DFT results

* Au2In2S3Se (C2): DFT-PBEsol formation energy -0.3 eV per atom
* Cr₂V (No. 139): DFT-r2SCAN formation energy 0.1 eV per atom
* FeGa (No. 191): DFT-PBEsol formation energy -0.2 eV per atom
* scandium monosilicide (ScSi) (No. 62): DFT-HSE06 (remark: doubtful: it includes the strain energy of another functional's geometry) formation energy -0.9 eV per atom
* K5PS (P4/mmm): PBEsol+D3(BJ) formation energy -0.7 eV per atom
* ordered Hg₀.₈Mg₀.₂Se₀.₈Te₀.₂ (No. 44): DFT-HSE06 formation energy -0.5 eV per atom
* IrB2 (Pmmn): DFT-HSE06 (remark: doubtful: it includes the strain energy of another functional's geometry) formation energy -0.1 eV per atom
* ordered LiIn₀.₅Ga₀.₅S₂ (No. 82): DFT-HSE06 formation energy -1.1 eV per atom
* TiIrAuCu (Pmmm): DFT-r2SCAN formation energy -0.3 eV per atom
* CdKRbSe₄Zn₂ (No. 8): r²SCAN+D4 (remark: doubtful: it includes the strain energy of another functional's geometry) formation energy -1.0 eV per atom
* Au₂GePdSr (No. 44): PET-MAD-S 1.6 (machine-learned potential) (remark: doubtful: it relaxed to a cell whose proportions differ from the given one's by over 8%) formation energy -0.6 eV per atom
* As₄BeSn₂Zn (No. 121): DFT (LDA) (remark: doubtful: it includes the strain energy of another functional's geometry) formation energy -0.1 eV per atom
* aluminum diboride (AlB₂) (No. 191): DFT-PBEsol formation energy -0.1 eV per atom [measured: formation enthalpy = -67 kJ/mol, or -0.231 eV/atom (hexagonal)]
* Au₂GeMnSe₄ (No. 121): vdW-DF2 (remark: doubtful) formation energy -0.2 eV per atom
* Mo₃Se₂Te₆Zr (No. 156): TPSS (remark: doubtful: it includes the strain energy of another functional's geometry) formation energy -0.5 eV per atom
* GeK₂Mg₃P₄ (No. 21): PET-MAD-S 1.6 (machine-learned potential) formation energy -0.6 eV per atom
* cesium lead iodide (CsPbI₃) (No. 140): PET-OMat-S (machine-learned potential) formation energy -1.2 eV per atom [measured: CsPbI3 (Pnma): formation enthalpy = -538.9 kJ/mol (solution calorimetry in DMSO)]
* titanium(IV) nitride (Ti₃N₄) (No. 62): PET-MAD-S 1.6+D3(BJ) (machine-learned potential) formation energy -1.7 eV per atom
* GaOSn₂ (No. 160): DFT-HSE06 formation energy -0.3 eV per atom
* CaGeIn₄S₈ (No. 160): DFT-PBEsol formation energy -0.7 eV per atom
* As₂In₃LiTe₂ (No. 115): DFT-PBEsol formation energy -0.4 eV per atom
* ordered RuAl₁.₇₅In₁.₂₅ (No. 8): DFT (LDA) (remark: doubtful: it includes the strain energy of another functional's geometry) formation energy -0.3 eV per atom
* CuZn₂Zr₃ (No. 123): AM05 formation energy -0.2 eV per atom
* ordered RhZn₂Ge₀.₅Si₀.₅ (No. 187): DFT-r2SCAN formation energy -0.4 eV per atom
* Cu₂MgSn (No. 225): DFT-PBEsol formation energy -0.1 eV per atom
* AlCu₂Ir (No. 139): DFT-PBEsol formation energy -0.2 eV per atom
* ordered K₀.₇₅Rb₀.₂₅ClF (No. 38): PET-MAD-S 1.6 (machine-learned potential) formation energy -2.0 eV per atom
* BPTa₂ (No. 194): DFT-r2SCAN formation energy -0.9 eV per atom
* GaAl3AsSb3 (P3m1): DFT-HSE06 formation energy -0.3 eV per atom
* AsSb₃Se₃Te₃ (No. 6): BEEF-vdW formation energy -0.1 eV per atom
* AsCa₂Ni₃ (No. 166): DFT-HSE06 formation energy -0.4 eV per atom
* CaYNO (P4/mmm): TM formation energy -2.4 eV per atom